Calculated properties

* CoCuAuNi2 in P4mm, no. 99, (001)-plane biaxial strain: +0.8%: EAM (force field) energy relative to the unstrained cell 0.430 meV/atom, mean in-plane stress, positive in tension 0.678 GPa
* CsBiSSe in R3m: PET-OMat-S (machine-learned potential) shear modulus (Hill average) 18.23 GPa, Young's modulus (Hill average) 46.12 GPa, elastic constant C11 58.28 GPa, elastic constant C12 15.31 GPa, elastic constant C13 22.24 GPa, elastic constant C33 58.77 GPa
* BaZrTi2O7 in C2, no. 5: HSE06 calculated band gap 5.5 eV
* scheelite-type SrZnF4, (100)-plane biaxial strain: +1.5%: PBEsol onset of strong absorption (10 per μm) 6.148 eV, reflectance at 589 nm 4.556 %, refractive index at 589 nm 1.543, extinction coefficient at 589 nm 0.000, refractive index at 193 nm 1.730, extinction coefficient at 193 nm 0.181; vs experimental value: unstrained SrZnF4 (I41/a): refractive index 1.455 (at 589 nm, mean index of uniaxial crystal)
* Ga5P3As2 in C2, no. 5: LDA (remark: doubtful: the result may owe much to the strain of another method's geometry) calculated band gap 1.1 eV; vs experimental value: GaAs0.4P0.6 (alloy, F-43m): band gap 2.1 eV (300 K)
* LiAgBa2Te2F2 in P-4m2, no. 115: PBEsol formation energy -2.2 eV per atom
* BaPt2P in I4_1/amd, no. 141, (110)-plane biaxial strain: +1.5%: r2SCAN volume 26 Å³ per atom
* Pt6Ag2Zn in Fmmm, no. 69, (001)-plane biaxial strain: +2.4%: HISS density of states within about 0.2 eV of the Fermi level 0.470 states/eV per atom, energy relative to the unstrained cell 13.54 meV/atom, mean in-plane stress, positive in tension 5.477 GPa
* Rb2CuBr7 in I4/mmm, no. 139: rSCAN (remark: doubtful: it includes the strain energy of another functional's geometry) formation energy -1.0 eV per atom
* AgCuZnSnSe4 in P1, no. 1: HSE06 density 5.579 g/cm³, mean distance to the nearest neighbour 2.491 Å, lattice constant a 7.086 Å, lattice constant b 7.100 Å, lattice constant c 13.21 Å
* NiZn2Cu4 in R3m, no. 160: PBEsol volume 12 Å³ per atom
* CdSbO2F in P2_1/m, no. 11, ε_[010] = -2%, uniaxial: HSEsol calculated band gap 3.0 eV
* Co4Pt3Mn2 in C2/m, no. 12, (001)-plane biaxial strain: -1.2%: r2SCAN (remark: doubtful) volume 13 Å³ per atom
* MoO2 in Pa-3, +1.2% shear strain between [001] and [110]: r2SCAN mean distance to the nearest neighbour 2.040 Å, shortest distance from Mo to its first shell of neighbours 2.037 Å, longest distance from Mo to its first shell of neighbours 2.055 Å
* PoBiBr in P3m1, no. 156: r²SCAN+rVV10 volume 36 Å³ per atom
* C5H5ClIAs in P2_1/m, no. 11, under 1 GPa pressure: TASK (remark: doubtful) hole mass (harmonic mean over directions) 5.535 m_e